Calculated properties

crystal  space group  system  lab value  functional  remark  result
CaPt3B  P4mm  -  -  the Boltzmann equation for a metal (r2SCAN, scaled by Ziman's formula, with PBEsol's spin-orbit correction)  -  phonon contribution to the resistivity at 77 K from Ziman's formula with the r2SCAN functional and any spin-orbit coupling (SOC) correction 4.41 μΩ·cm
ZnSc2S4  Fd-3m  -  -  DFT (r2SCAN)  -  bulk modulus 82 GPa
KNaGeO3  #33  -  -  DFT (r2SCAN)  -  density ρ 3.47 g/cm³; energy above the convex hull of competing phases 0 meV atom⁻¹; cohesive energy per atom 4.33 eV atom⁻¹
PdAsSe  #198  -  -  Meep, on r2SCAN+rVV10  -  contrast of the reticle's dense line/space pattern 95.8 %; two-pitch best-focus delta of the mask 8.5 nm
CsBrO4  #141  -  -  DFT (r2SCAN)  -  heat of formation -0.44 eV atom⁻¹
Na2ZnSe2  #72  -  -  r2SCAN+rVV10  -  heat of formation -1.10 eV atom⁻¹
Sc5GaTe4  #87  (110) slab  -  r2SCAN+rVV10  -  surface energy 0.72 J/m^2
ZrZnGa2  #123  -  -  r2SCAN with the coupling to phonons  -  r2SCAN electronic specific heat coefficient γ, including any spin-orbit correction 2.58 mJ/(mol K²)
Ca5Ge3  #140  -  density = 3.16 g/cm³ (Cr5B3 type, single crystal, X-ray density)  DFT (r2SCAN)  -  density ρ 3.17 g/cm³; energy above the convex hull of competing phases 1 meV atom⁻¹; cohesive energy per atom 3.49 eV atom⁻¹; total density of states (TDOS) at E_F 0.20 per eV per atom
Sc3Zn2Al  #65  (131) slab  -  DFT (PBEsol)  -  work function φ 3.93 eV
orthorhombic Y3Ge5  -  -  -  r2SCAN with the coupling to phonons  -  electronic specific heat coefficient γ calculated with r2SCAN 13.85 mJ/(mol K²)
Ge5Te6  #166  -  -  r2SCAN+D4  without scattering by electrons; metallic, and in good metals electrons carry most of the heat; the lattice part leaves out scattering by electrons, so may be too high  electronic part of the thermal conductivity (WF law, r2SCAN, 300 K) 6.90 W m-1 K-1; isotropic average of the lattice thermal conductivity tensor at 300 K without isotopic disorder (phonon Boltzmann equation, r2SCAN meta-GGA) 1.68 W m-1 K-1; largest principal value of the lattice thermal conductivity tensor at 300 K from r²SCAN with van der Waals interactions 2.2 W m-1 K-1
β-TeO3  -  -  band gap = 3.25 eV (VF3-type rhombohedral (phase I, beta-TeO3), powder)  DFT (r2SCAN)  -  computed band gap E_g 1.96 eV
Cu3AsSe4  I-42m  -  -  r2SCAN with the coupling to phonons  -  r2SCAN electronic specific heat coefficient γ, including any spin-orbit correction 5.35 mJ/(mol K²)
ZnGaON  #26  (010) slab  -  DFT (r2SCAN)  -  surface energy 0.76 J/m^2
Cu2CdGeTe2S2  C2  -  -  r2SCAN+rVV10  -  r2SCAN-BTE phonon thermal conductivity at 300 K, maximised over all directions 3.98 W m-1 K-1